PBE+D3(BJ) run on ZrCl4 (space group P2/c), +1.2% uniaxial strain along [100] finished: average volume per atom = 27.7 A^3/atom; vs measured: unstrained ZrCl4 (P2/c): volume = 27.82 Å³/atom (diffraction)
GFN1-xTB (tight binding) run on As1 In3 P2 (space group I-4m2, no. 119) finished: average volume per atom = 27.0 A^3/atom
DFT-PBE run on europium titanate (space group Pm-3m, no. 221) finished: average volume per atom = 12.1 A^3/atom; vs measured: volume = 11.91 Å³/atom (diffraction)
MACE-MPA-0 (machine-learned potential) run on In6GeS (space group P-6m2), at 1 GPa finished: average volume per atom = 30.0 A^3/atom
DFT-PBEsol run on IGZO (space group R3m, no. 160), ε_biax = +1% in the (0001) plane finished: average volume per atom = 11.8 A^3/atom
DFT-PBEsol run on Hf2 N5 Nb3 (space group R-3m, no. 166), external pressure of 10 GPa finished: average volume per atom = 10.5 A^3/atom
PET-OMat-S (machine-learned potential) run on Au2PdAg (space group F-43m) finished: average volume per atom = 17.3 A^3/atom
DFT-PBE run on Sn2HfRuO6 (space group Fm-3m) finished: average volume per atom = 13.2 A^3/atom
DFT-r2SCAN run on Bi1 Cs1 O8 Re2 (space group P-3m1, no. 164), ε_biax = -1.5% in the (0001) plane finished: average volume per atom = 21.7 A^3/atom
GFN1-xTB (tight binding) run on ordered Ge0.375Si0.625 (space group P3m1, no. 156) finished: average volume per atom = 22.8 A^3/atom
DFT (LDA) run on Ag1 Cu2 In1 (space group P-3m1, no. 164) finished: average volume per atom = 15.1 A^3/atom
DFT-PBE run on C1 Si3 Sn2 (space group P3m1, no. 156), external pressure of 8 GPa finished: average volume per atom = 17.3 A^3/atom
LAK run on Si1 Ti1 (space group I-4m2, no. 119) finished: average volume per atom = 16.2 A^3/atom
MACE-MPA-0 (machine-learned potential) run on HfTiB4 (space group P6/mmm), +2.4% uniaxial strain along [0001] finished: average volume per atom = 9.5 A^3/atom
rev-vdW-DF2 run on In3B3N5As (space group P3m1) finished: average volume per atom = 11.6 A^3/atom
CHGNet 0.3.0 (machine-learned potential) run on Hg1 K2 O2 (space group I4/mmm, no. 139), ε_biax = -1% in the (110) plane finished: average volume per atom = 22.5 A^3/atom; vs measured: unstrained Hg1 K2 O2 (I4/mmm): volume = 21.47 Å³/atom (diffraction)
DFT-r2SCAN run on Ta2Mo2Ge3Si5 (space group Amm2) finished: average volume per atom = 14.6 A^3/atom
DFT-PBEsol run on C1 In2 Mn6 N1 (space group P4/mmm, no. 123) finished: average volume per atom = 11.3 A^3/atom
revPBE+D3(BJ) run on ordered NaBr0.25Cl0.75 (space group Pm-3m, no. 221), ε_biax = +3% in the (001) plane finished: average volume per atom = 24.1 A^3/atom
DFT-r2SCAN run on L10 PdAu finished: average volume per atom = 16.2 A^3/atom
DFT-PBEsol run on GaIn2As3 (space group Cmcm), at 4 GPa finished: average volume per atom = 23.5 A^3/atom
DFT-PBEsol run on B2 NiMn, external pressure of 8 GPa finished: average volume per atom = 11.3 A^3/atom; vs measured: NiMn (Pm-3m) at ambient pressure: volume = 13.23 Å³/atom (diffraction)
PET-OMat-S (machine-learned potential) run on Co7 Ge6 Hf4 (space group Im-3m, no. 229), ε_biax = -0.75% in the (110) plane finished: average volume per atom = 14.0 A^3/atom
PET-OMat-S (machine-learned potential) run on bismuth telluride (space group Pnma, no. 62) finished: average volume per atom = 37.8 A^3/atom; vs measured: Bi2Te3 (R-3m): volume = 33.95 Å³/atom (diffraction)